HfTiSn$_{2}$O$_{6}$ (R3m) by r2SCAN => bulk modulus B$_{0}$ 126 GPa
LiCu$_{3}$H$_{4}$ (Pnma) by HSE06 => calculated band-gap energy 1.08 eV
Zn$_{2}$GeSe$_{4}$ (I-42m) by HSE06 => calculated band-gap energy 2.53 eV
InTa2Nb6S24 (C2/m) by vdW-DF-cx => ΔE$_{f}$ -0.85 eV/atom
B-Ta$_{2}$O$_{5}$ by r2SCAN, at 300 K with vibrations => vibrationally corrected r²SCAN volume at 300 K 12.05 A^3/atom; vs measured: Ta2O5 (Pmmm): volume = 12.73 Å³/atom (diffraction)
zinc-blende AlP by r2SCAN => lattice thermal conductivity along the most conductive direction at 300 K (BTE, r2SCAN) 106.48 W/m·K
BiGaGe2Te6 (R3), temperature: 300 by r2SCAN+rVV10 => lattice thermal conductivity along the c axis at 300 K (BTE, r2SCAN) 0.53 W/m·K
CaPt$_{3}$O$_{6}$ (C2/m) by r2SCAN => r2SCAN phonon thermal conductivity in the a direction at 300 K from Boltzmann transport theory 22.05 W/m·K, BTE-calculated b-direction phonon thermal conductivity κ$_{ph}$ at 300 K in r2SCAN 27.09 W/m·K, lattice thermal conductivity along the c axis at 300 K (BTE, r2SCAN) 9.32 W/m·K, mean free path above which phonons carry half of the heat at 300 K (Boltzmann transport, r²SCAN) 70.9 nm, average lattice thermal conductivity κ$_{L}$ at 300 K without isotope scattering (Boltzmann transport equation, r2SCAN) 18.57 W/m·K, Γ$_{4ph}$/Γ$_{total}$ of heat-carrying phonons at 300 K (r2SCAN, BTE) 5.4 %
DyNiCuSi2 (P4/nmm) by r2SCAN => phonon-limited resistivity at 300 K along the most conductive direction (r2SCAN) 8.76 μΩ cm
Ag2CdSiTe4 (Pmn21) by r2SCAN => rigidity modulus 15 GPa, Young's modulus (Y) 39 GPa
CdIn$_{3}$AsSe$_{4}$ (R3m), carriers: electrons by HSE06 => minimum direct CB1–CB2 splitting near the CBM (HSE06, up to 5 eV) 1.51 eV
HgCdAs$_{2}$P$_{2}$ (P4$_{1}$), temperature: 600, bands: hse06, carriers: electrons, doping: 19 by strained cells' levels (r2SCAN, without spin-orbit coupling) => conduction-band deformation potential 4.6 eV